Formula, Symmetry, Case, Functional, Remark, Result, observed
FrKScAgCl6, F-43m, -, MS1, -, effective mass of electrons 0.59 mₑ, -
HgZnSSe, Pm, -, DFT-PBEsol, -, lowest ω_opt(Γ) (< 0 if imaginary) 18.35 cm^-1, -
InSc5N6, "Pmmm, orthorhombic", "C dopant on a N site (site 2 of 4), substitution level 1/12", DFT-PBEsol, -, calculated E_gap (HOMO-LUMO) 0.000 eV, -
Al8Ru, "I4/mmm, tetragonal", "(101) slab, 14.2 Å thick", DFT-r2SCAN, -, work function 4.26 eV, -
Ag2Y2S2TeSe, "P1, triclinic", -, r²SCAN+rVV10, -, hole effective mass m_h* harmonically averaged over directions 0.468 mₑ, -
SrBiO2Br, P21/m, -, DFT-HSE06, -, lattice parameter a 7.134 Å; cell length b 4.260 Å; c lattice constant 7.918 Å, -
Al6CoRh3Ru2, "Fmmm, orthorhombic", "Fe dopant on an Al site (next to 4 Rh and 4 Ru), substitution level 1/12", DFT-r2SCAN, -, density of states N(E) averaged over approximately E_F ± 0.4 eV 0.289 states/eV per atom; spin polarization P close to the Fermi level 8.57 %; total spin moment m_s of the cell 4.776 μ_B; largest local spin magnetic moment μ_spin 3.301 μ_B, -
Nb2Zr4HfN7, "Cm, monoclinic", "neutral vacant Zr site (site 4 of 4), 42-atom simulation cell, with respect to the elemental phases", PET-OMAD-S (machine-learned potential), -, E_form 3.09 eV, -
HfTiCrN3, "P3m1, trigonal", "(11-20) slab, 4.6 Å thick", HSE03, "not the ground state; doubtful: the cells may be in different spin or electronic states, so their differences needn't come from the stated change", total magnetic moment per atom 0.67 Bohr magnetons per atom, -
Al3Sc5, "I4/mmm, tetragonal", "(100) slab, 10.9 Å thick", DFT (LDA), -, density of states N(E) averaged over approximately E_F ± 0.2 eV 1.254 states/eV per atom, -
ordered In0.5Ga0.5Te, "P3m1, trigonal", "Tl dopant on an In site (site 1 of 4), 8.33% Tl doping", r²SCAN+D4, -, calculated widest DOS gap near the Fermi level E_F 0.518 eV; calculated E_gap (HOMO-LUMO) 0.518 eV, -
C40 VSi2, P6422, -, DFT-r2SCAN, -, density of states N(E) averaged over approximately E_F ± 0.4 eV 0.441 states/eV per atom, -
NbZrCAs, "P-3m1, trigonal", "(11-20) slab, 8.4 Å thick", BEEF-vdW, doubtful: it includes the strain energy of another functional's geometry, γ_surf 2.21 J/m^2, -
Mg2Au3Ag4, C2/m, -, DFT-r2SCAN, -, formation energy -0.27 eV per atom, -
Ga2TaSr3O9, "P-3m1, trigonal", "Ge dopant on a Ga site, substitution level 1/4", DFT-r2SCAN, -, lattice parameter a 5.528 Å; c lattice constant 6.817 Å; mean distance between the dopant and its 6 nearest neighbours 1.902 Å; change in cell volume per atom -1.325 %, -
KS (dipotassium disulfide), "P-62m, hexagonal", "Se dopant on a S site (site 1 of 2), substitution level 1/18", DFT (LDA), doubtful: it includes the strain energy of another functional's geometry, energy of substitution 0.31 eV, -
ZnCo2Si, -, "(110) film, roughly 11 angstroms thick, using the ordered phase's crystallographic axes", DFT-PBEsol, -, work function 4.94 eV, -
PtCo2Mo, "I-4m2, tetragonal", "(100) slab, 5.5 Å thick", DFT-r2SCAN, -, γ_surf 2.74 J/m^2, -
ordered GaSe0.5S0.5, "R-3m, rhombohedral", "neutral Ga-on-S antisite defect, calculated in a cell of 32 atoms", rVV10, "doubtful: the moment doesn't fit the electron count, so bands are partly filled on this k-mesh", total spin moment m_s of the cell 0.704 μ_B; largest local spin magnetic moment μ_spin 0.120 μ_B, -
RuTaZr, "I4mm, tetragonal", "(110) slab, 11.3 Å thick", DFT (LDA), -, work function 3.77 eV, -
AlB3N4, P-43m, "neutral N interstitial, 32-atom cell", DFT-r2SCAN, -, total spin moment m_s of the cell 1 μ_B; largest local spin magnetic moment μ_spin 0.361 μ_B, -
MgAs2, Pna21, -, DFT-r2SCAN, -, effective mass of electrons 0.47 mₑ, -
PdZr2Ge2, "C2/m, monoclinic", "neutral vacant Zr site (15-fold site), calculated in a cell of 30 atoms", rev-vdW-DF2, -, density of states N(E) averaged over approximately E_F ± 0.4 eV 0.522 states/eV per atom, -
Co10Fe3Mn, "Pm, monoclinic", -, DFT-r2SCAN, doubtful, "energy of mixing ΔE_mix (reference states: Mn2Co5 and Fe2Co5, both in space group R-3m) -5.598 meV atom⁻¹", -
L10 HgPt, -, "(110) slab, 16.8 Å thick", SG4, -, calculated bandgap energy 0.00 eV, -
Mg2SrF6, "P-31m, trigonal", "(10-11) slab, 13.6 Å thick", DFT (LDA), doubtful: it includes the strain energy of another functional's geometry, γ_surf 0.81 J/m^2, -
hcp Co, P63/mmc, -, DFT-r2SCAN, -, density of states N(E) averaged over approximately E_F ± 0.4 eV 0.813 states/eV per atom; spin polarization P close to the Fermi level -68.15 %; largest local spin magnetic moment μ_spin 1.738 μ_B, "ordered moment = 1.71 μB (powder, for Co)"
SrSnS2, Cm, -, DFT-r2SCAN, -, lattice parameter a 6.009 Å; cell length b 5.952 Å; c lattice constant 6.012 Å; β (conventional cell) 92.31 deg, -
In8AgCu3Au2, "P1, triclinic", -, MACE-MPA-0 (machine-learned potential), -, average volume per atom 21.5 Å³ per atom, -
double perovskite La2MgGeO6, -, "neutral vacant La site, 30-atom simulation cell, with respect to the elemental phases", WC, doubtful: it includes the strain energy of another functional's geometry, E_form 13.15 eV, -
SnBaO2, "Pmmn, orthorhombic", -, r²SCAN+D3(BJ), -, average volume per atom 23.8 Å³ per atom, -
Zn3Co2Sc3, "P-62m, hexagonal", -, DFT-HSE06, -, density of states N(E) averaged over approximately E_F ± 0.4 eV 0.626 states/eV per atom, -